Simulation summary

When NiMn2Te4 [Fd-3m] is calculated with DFT-PBE (remark: doubtful), the lattice constant a is 11.13 Å, the D_calc is 6.543 g/cc and the average nearest-neighbor distance is 2.565 Å.
We ran DFT-PBEsol on platinum cobalt silicide (PtCo7Si4) [Pmm2, orthorhombic] and found that its lattice constant a is 3.653 Å, its cell length b is 4.826 Å, its c-axis lattice parameter is 7.454 Å, its D_calc is 9.097 g/cc and its average nearest-neighbor distance is 2.301 Å.
We ran HSE06@PBE on magnesium cadmium zinc oxide (MgCdZnO3) [P3m1, trigonal] (under biaxial strain of +2% in the (11-20) plane) and found that its theoretical bandgap energy is 2.5 eV.
When Lu4AlNbO10 [Cc] (+4.5% biaxial strain in the (001) plane) is calculated with DFT-PBE, the theoretical Eg^dir is 3.726 eV.
We ran SevenNet-0 (machine-learned potential) on calcium strontium niobium oxide (CaSrNb2O6) [P4/mmm, tetragonal] and found that its B0 is 179 GPa.
We ran optB86b-vdW on tin zinc telluride (SnZnTe2) [R3m, rhombohedral] and found that its mean atomic volume is 33 Å3/atom.
We ran GW (G₀W₀@LDA) on Br1 Cl1 H2 Sr2 [P4mm, tetragonal] and found that its theoretical Eg^dir is 5.977 eV.
We ran DFT-r2SCAN on Ba1 S1 Se1 [Cc, monoclinic] and found that its effective mass of electrons is 0.35 m0.
When strontium scandium niobium oxide (Sr2ScNbO6) [I4/m, tetragonal] ([100] axis strained uniaxially by +1.5%) is calculated with r2SCANh, the theoretical bandgap energy is 4.3 eV.
We ran PBE+D3(BJ) on 1T-HfS2 and found that its mean atomic volume is 22 Å3/atom.
We ran LAK on LaIr3GeSi [P6/mmm] (remark: doubtful) and found that its density of electronic states g(E) within roughly 0.4 eV on either side of the Fermi level is 0.275 states/eV per atom.
We ran LDA+U on CdVO3 [Cmcm] (started as Cmcm) and found that its mean atomic volume is 16 Å3/atom. In the lab, CdVO3 (Pnma) shows a volume of 13.39 Å³/atom (diffraction).